Simulation summary

Within PET-OMat-S (machine-learned potential), MoAg (space group Amm2) is found to have a ΔHf of 0.47 eV/atom.
HfNbN2 (space group No. 164) (2 + 2 superlattice) was studied in r2SCAN, where its electronic density of states near the Fermi level (within about 0.4 eV) equals 0.242 states/eV per atom.
Within r2SCAN, HfSi (space group F-43m) is found to have an average volume per atom of 27.7 Å3/atom. As measured, HfSi (Pnma) has a volume of 16.97 Å³/atom (diffraction).
Within PBEsol, Ru2Rh (space group No. 187) is found to have an average volume per atom of 13.4 Å3/atom.